First-principles data

Compound; Space group; System; Method; Remark; Result; expt.
SrInP; -; film with its surfaces parallel to the (100) planes, ≈7-Å-thick layer with the outermost Sr substituted by Ca, indices in the ordered crystal's lattice basis; HSE06; doubtful; density of states within about 0.2 eV of the Fermi level 0.266 states/eV per atom; -
PdSe2; Pa-3; (001) surface, 9.3 Å film; r²SCAN; -; "mean distance to the nearest neighbour 2.452 Å; distance between the film's outermost nuclei 7.969 Å; shortest distance between two atoms 2.381 Å"; -
rhombohedral CrS2; R3m; two-dimensional structure, 4L; r2SCAN+D3(BJ); doubtful; electron affinity 5.21 eV; -
orthorhombic In3AlP2Sb2; Cmm2; -; r²SCAN; -; mean electron mass 0.07 electron masses; -
Ti2VSi3; Amm2; (010) surface, 7.5 Å film; PBEsol; -; work function 4.48 eV; -
cubic MnRuCoSn; F-43m; neutral antisite cobalt on the ruthenium sublattice (Co_Ru), periodic cell with 32 atoms; LDA; -; "density of states within about 0.4 eV of the Fermi level 0.738 states/eV per atom; spin polarisation near the Fermi level 61.42 %; net spin moment of the cell 33.49 μB; largest spin moment on one atom 3.087 μB"; -
2H-WTe2; -; substitutional tin on the tellurium site (Sn_Te), 1/16 substitution; DD-RSH-CAM; doubtful: the moment doesn't fit the electron count, so bands are partly filled on this k-mesh; "calculated widest gap near the Fermi level 0.229 eV; calculated gap between filled and empty levels 0.000 eV; net spin moment of the cell 1 μB; largest spin moment on one atom 0.170 μB"; WTe2 (1T' monolayer, Pmn21): band gap = 0.06 eV (monolayer, film, doped, ARPES)
tetragonal AlSnS2(100) surface; I4/mcm; 15.6 Å slab; r²SCAN; -; "mean distance to the nearest neighbour 2.394 Å; distance between the film's outermost nuclei 13.91 Å; shortest distance between two atoms 2.275 Å"; -
C40 NbSi2; -; -; optB88-vdW; -; density of states within about 0.4 eV of the Fermi level 0.329 states/eV per atom; -
hexagonal CaAuSb(10-10) surface; P63mc; 8.1 Å slab; HSE06; doubtful: it includes the strain energy of another functional's geometry; surface energy 0.77 J/m²; -
orthorhombic HfZr3C2N2; Pmm2; substitutional niobium on the zirconium site (Nb_Zr) (site 3 of 3), 1/12 substitution; OFR2; -; density of states within about 0.4 eV of the Fermi level 0.265 states/eV per atom; -
rhombohedral Na4HgP2(11-20) surface; R-3m; 7.5 Å slab; revTPSS; -; ionization potential 3.47 eV; -
tetragonal RhAg3Zn4; P4/mmm; neutral zinc vacancy (V_Zn) (next to 8 Ag and 6 Zn), periodic cell with 32 atoms; PBEsol; -; density of states within about 0.4 eV of the Fermi level 0.270 states/eV per atom; -
tetragonal TiTaIr2(110) surface; P4/mmm; 8.2 Å slab; LDA; -; density of states within about 0.2 eV of the Fermi level 0.873 states/eV per atom; -
orthorhombic UAu2Al2(110) surface; Cmme; 8.5 Å slab; rVV10; "not the ground state; doubtful: it includes the strain energy of another functional's geometry"; surface energy 1.36 J/m²; -
cubic ZnO2; Fm-3m; -; WC; -; density of states within about 0.4 eV of the Fermi level 1.147 states/eV per atom; -